Calculated properties

K2BaCdP2 in Pmc2_1 | HSE06 | calculated E_g 1.1 eV
LiBaScS3 in Cmcm | HSE06 | calculated E_g 2.4 eV
AgC12N2H8Cl in C2 | r2SCAN+rVV10 | calculated E_g 1.6 eV
Sr5ZrTi4O15 in P4/mmm | r²SCAN | calculated E_g 2.2 eV; vs lab value: SrTi0.8Zr0.2O3 (alloy, Pm-3m): band gap = 3.19 eV (nanostructure, UV-visible absorption onset)
CuScOSe in P4/nmm | HSE06 | calculated E_g 2.3 eV
H2Se (selenium hydride) in Pbcm | HSE06 | calculated E_g 4.7 eV
Cs3CrSe4 in Aem2 | HSE06 | calculated E_g 0.7 eV
Rb2Ga2As2O7 in P-3m1 | HSE06 | calculated E_g 5.5 eV